{"formula": "TiPtSi2", "sg": "Pmn21", "case": "+1.5% biaxial strain in the (001) plane", "xc": "r2SCAN", "density of states within about 0.2 eV of the Fermi level [states/eV per atom]": 0.413}
{"formula": "MgZrO3", "sg": "#99", "xc": "GW (G0W0@LDA)", "computed band gap [eV]": 4.0}
{"formula": "Pb2BiNbO6", "sg": "#25", "xc": "PBEsol", "remark": "doubtful", "hole mass (harmonic mean over directions) [m_e]": 1.501}
{"formula": "PtTe", "sg": "#166", "xc": "rev-vdW-DF2", "density of states within about 0.2 eV of the Fermi level [states/eV per atom]": 0.487, "mean Fermi velocity [10⁵ m/s]": 7.723}
{"formula": "HgZnTe2", "sg": "#115", "xc": "LDA", "lowest optical phonon at the zone centre (negative if imaginary) [cm⁻¹]": 26.31}
{"formula": "CdHgSe2", "sg": "#31", "xc": "Stillinger-Weber (force field)", "remark": "without LO-TO splitting", "top optical phonon [cm⁻¹]": 249}
{"formula": "Ag2Cl", "sg": "#164", "xc": "r2SCAN", "density of states at the Fermi level [states/eV per atom]": 0.161, "mean Fermi velocity [10⁵ m/s]": 8.926}
{"formula": "CaZrCo10", "sg": "P6/mmm", "xc": "rev-vdW-DF2", "net moment [μB per atom]": 1.1}
{"formula": "LaVO2S", "sg": "P4/mmm", "case": "at 4 GPa", "xc": "r2SCAN", "density of states within about 0.2 eV of the Fermi level [states/eV per atom]": 0.406, "spin polarisation near the Fermi level [%]": 79.95}
{"formula": "La2GaInO6", "sg": "#123", "xc": "MACE-MPA-0 (machine-learned potential)", "remark": "without LO-TO splitting", "top optical phonon [cm⁻¹]": 787}
{"formula": "AsVSe2Te2", "sg": "#10", "xc": "LDA", "net moment [μB per atom]": 0.0}
{"formula": "WO2F", "sg": "#123", "xc": "PBE+U", "density of states within about 0.2 eV of the Fermi level [states/eV per atom]": 0.333, "mean Fermi velocity [10⁵ m/s]": 5.944}
{"formula": "CdMgC2S6", "sg": "R-3", "case": "-0.5% biaxial strain in the (0001) plane", "xc": "r2SCAN", "volume [Å³ per atom]": 19}
{"formula": "cubic perovskite PbSnO3", "sg": "#221", "xc": "PBEsol", "energy of formation [eV per atom]": -1.3}
{"formula": "AlSb", "sg": "F-43m", "xc": "r2SCAN", "lattice constant a [Å]": 6.184, "density [g/cm³]": 4.178, "mean distance to the nearest neighbour [Å]": 2.678, "shortest distance from Al to another atom [Å]": 2.678, "measured": "a = 6.136 Å (sphalerite, 298 K), density = 4.26 g/cm³ (300 K)"}
{"formula": "La2ZnSnO6", "sg": "#148", "xc": "PBEsol", "mean electron mass [electron masses]": 0.54}
{"formula": "NbMo3S8", "sg": "#187", "xc": "PET-MAD-S 1.6 (machine-learned potential)", "remark": "doubtful: it includes the strain energy of another functional's geometry", "energy of formation [eV per atom]": -1.0}
{"formula": "YSc2InN4", "sg": "I-4m2", "case": "+2% biaxial strain in the (001) plane, other dimensions held", "xc": "PBE", "mean distance to the nearest neighbour [Å]": 2.277, "shortest distance from N to its first shell of neighbours [Å]": 2.228, "longest distance from N to its first shell of neighbours [Å]": 2.441}
{"formula": "Cu2Co2AsSb", "sg": "#99", "case": "+0.75% uniaxial strain along [110]", "xc": "PBEsol", "net moment [μB per atom]": 0.0}
{"formula": "CdZn2S2Se", "sg": "I-4m2", "case": "+1% uniaxial strain along [100]", "xc": "CHGNet 0.3.0 (machine-learned potential)", "volume [Å³ per atom]": 23}
{"formula": "LaLuO3", "sg": "#11", "case": "-1% biaxial strain in the (001) plane", "xc": "PBEsol", "volume [Å³ per atom]": 14}
{"formula": "YPdC2", "sg": "#38", "xc": "PET-OMat-S (machine-learned potential)", "remark": "without LO-TO splitting", "top optical phonon [cm⁻¹]": 1405}
{"formula": "ThP2", "sg": "P4/nmm", "xc": "r2SCAN+SOC", "computed band gap [eV]": 0.0}
{"formula": "AuAg2PdIn", "sg": "#160", "case": "-3.6% biaxial strain in the (0001) plane", "xc": "r2SCAN", "strain normal to the (0001) plane [%]": 4.001}
{"formula": "HfSeTe", "case": "2D sheet", "xc": "RPBE", "electron affinity [eV]": 4.6}
{"formula": "Al4Se3S", "sg": "#156", "xc": "PET-OMAD-S+D3(BJ) (machine-learned potential)", "energy of formation [eV per atom]": -0.7}
{"formula": "Al2PI", "sg": "P-6m2", "case": "on the lattice of Al2PBr", "xc": "rev-vdW-DF2", "computed band gap [eV]": 0.0}
{"formula": "NaSnN", "sg": "P63mc", "case": "-1% uniaxial strain along [0001]", "xc": "HSE06@PBE", "computed smallest direct gap [eV]": 2.203}
{"formula": "rhombohedral CsPbF3", "xc": "PBEsol", "remark": "doubtful", "lattice constant c [Å]": 16.21, "mean distance to the nearest neighbour [Å]": 2.504, "measured": "a = 6.85, c = 16.12 Å (neutron powder diffraction)"}
{"formula": "Ga4Se3Te3", "sg": "#10", "xc": "r2SCAN+D3(BJ)", "density of states within about 0.2 eV of the Fermi level [states/eV per atom]": 0.298}
{"formula": "CdYPd", "sg": "#189", "xc": "SevenNet-0 (machine-learned potential)", "shear modulus (Hill average) [GPa]": 12.46, "Young's modulus (Hill average) [GPa]": 35.47, "elastic constant C11 [GPa]": 102.9, "elastic constant C12 [GPa]": 79.36, "elastic constant C13 [GPa]": 71.43, "elastic constant C33 [GPa]": 73.19}
{"formula": "trigonal Se", "sg": "#154", "case": "-2.4% biaxial strain in the (10-10) plane", "xc": "PET-OMat-S+D3(BJ) (machine-learned potential)", "volume [Å³ per atom]": 25, "measured": "unstrained Se (P3221): volume = 27.10 Å³/atom (diffraction)"}